Calculated properties

| Crystal | System | observed | Method | Result |
|---|---|---|---|---|
| ferroelectric orthorhombic HfO2 | - | HfO2 (P21/c): volume = 11.53 Å³/atom (diffraction) | SevenNet-0 (machine-learned potential) | average volume per atom 11 Å^3/atom |
| trirutile Bi2MgO6 | (100) surface, t_film = 9.7 Å | - | DFT-r2SCAN | surface energy per unit area 1.1 J/m² |